Simulation summary

AlWCo₂ [P4/mmm]; MS-PBEl; volume: 12.0 Å³/atom
ZnPt₂ScLa [I4̄m2], (001) plane strained biaxially by +1.5%; DFT-PBEsol (remark: without LO-TO splitting); top optical phonon: 243 cm-1
zinc-blende ZnS [F-43m], -1% biaxial strain in the (111) plane; GLLB-SC; calculated band gap: 3.68 eV; vs lab value: unstrained ZnS (sphalerite, F-43m): band gap 3.6 eV
POFCl2 [P21/c]; rVV10 (remark: without LO-TO splitting); top optical phonon: 1253 cm-1
Ti₂ZrC [Cmmm]; DFT-HSE06; energy of formation: -0.51 eV/atom
VWC₂ [Pmm2]; WC; density of states within about 0.2 eV of the Fermi level: 0.749 states/eV per atom; mean Fermi velocity: 2.963 10⁵ m/s
PtSnSe₄ [Imma]; DFT (LDA) (remark: doubtful: the gap is so narrow that the bands may be crossed or inverted); calculated band gap: 0.10 eV
TiCu2Si [P4/mmm]; DFT-HSE06 (remark: doubtful: it relaxed to a cell whose proportions differ from the given one's by over 8%); elastic Debye temperature: 428.8 K
WNbSSe₃ [P3m1]; HSE06+D3(BJ) (remark: without LO-TO splitting); top optical phonon: 410 cm-1
SrPt5 [P6/mmm], -2.4% biaxial strain in the (10-10) plane; LAK; density of states within about 0.2 eV of the Fermi level: 0.517 states/eV per atom
IrLaH₆ [R3̄m]; DFT-r2SCAN; lattice constant a: 4.673 Å; lattice constant c: 11.92 Å; density: 7.452 g/cm³; mean distance to the nearest neighbour: 1.769 Å; shortest distance from H to its first shell of neighbours: 1.654 Å; longest distance from H to its first shell of neighbours: 1.654 Å
CeAg2In [Fm-3m]; PBEsol+D3; volume: 21.0 Å³/atom; vs lab value: volume 22.45 Å³/atom (diffraction)
ordered MgIn₀.₅Ga₀.₅ [P4/mmm]; r2SCAN+rVV10; volume: 20.4 Å³/atom
tetragonal InAgS₂, -1% [100] uniaxial strain; SCAN; calculated band gap: 0.78 eV; vs lab value: unstrained InAgS2 (tetragonal chalcopyrite, I-42d): band gap 1.87 eV
AlCoMn₂ [F4̄3m], +0.5% [001] uniaxial strain; HLE17; calculated band gap: 0.00 eV
Ca₂SbI [R3̄m]; DFT-PBEsol; energy of formation: -1.34 eV/atom
ScIrGa5 [P4/mmm]; PET-OMat-S (machine-learned potential); energy of formation: -0.50 eV/atom
HgMn₃Te₄ [P1], -3% [010] uniaxial strain; DFT-r2SCAN; lattice constant a: 4.545 Å; lattice constant b: 7.175 Å; lattice constant c: 7.862 Å; density: 5.673 g/cm³; mean distance to the nearest neighbour: 2.729 Å; shortest distance from Hg to its first shell of neighbours: 2.824 Å
SnHf₂Sb₃ [P4̄m2], ε_biax = +2.25% in the (100) plane, all other strains zero; PET-OMAD-S (machine-learned potential); energy relative to the unstrained cell: 14.43 meV/atom; mean in-plane stress, positive in tension: 4.214 GPa
SrBiBS4 [C2/m], -1.2% biaxial strain in the (100) plane; DFT-r2SCAN; longest distance from B to its first shell of neighbours: 1.796 Å; strain normal to the (100) plane: 0.937 %
BaSiF6 [Fm-3m], +1.5% biaxial strain in the (001) plane; DFT-HSE06; calculated smallest direct gap: 8.910 eV
CdSr₂AsSb [Cmc2₁], ε_biax = +1.5% in the (010) plane, all other strains zero; DFT-PBEsol; energy relative to the unstrained cell: 4.139 meV/atom; mean in-plane stress, positive in tension: 1.410 GPa
Au₄Sc [I4/m], +1.6% [110] uniaxial strain; PET-OMat-S (machine-learned potential); energy relative to the unstrained cell: 1.357 meV/atom; uniaxial stress, positive in tension: 1.461 GPa
Sn₃ScLu₂O₆ [C2/m]; HISS; volume: 15.9 Å³/atom
ordered IrSbTe₀.₂₅Se₀.₇₅ [R3]; DFT-r2SCAN; hole mass (harmonic mean over directions): 0.374 m_e
In₂Hf [P4/mmm]; vdW-DF-C09; volume: 23.0 Å³/atom
InGaN2 [P-4m2], at 5 GPa; DFT-r2SCAN; volume: 13.0 Å³/atom
MoLi₃O₃F₃ [R3], (0001) plane strained biaxially by +2%; DFT-r2SCAN; lattice constant a: 5.142 Å; lattice constant c: 13.73 Å; density: 3.514 g/cm³; mean distance to the nearest neighbour: 1.906 Å; shortest distance from F to its first shell of neighbours: 1.995 Å; longest distance from F to its first shell of neighbours: 2.133 Å
MgSrSeTe [R3m]; DFT-PBEsol; static permittivity: 15.1
Pt2Pd2Zn [C2/m]; DFT (LDA); density of states within about 0.4 eV of the Fermi level: 1.012 states/eV per atom
ordered Si₀.₂₅Ge₀.₇₅O₂ [P4̄], (001) plane strained biaxially by -2.4%; DFT-HSE06; calculated smallest direct gap: 6.198 eV; energy relative to the unstrained cell: 2.296 meV/atom; mean in-plane stress, positive in tension: -0.948 GPa
ordered Ta₀.₅Nb₀.₅WP₂ [P6̄m2]; DFT-r2SCAN; energy of formation: -0.74 eV/atom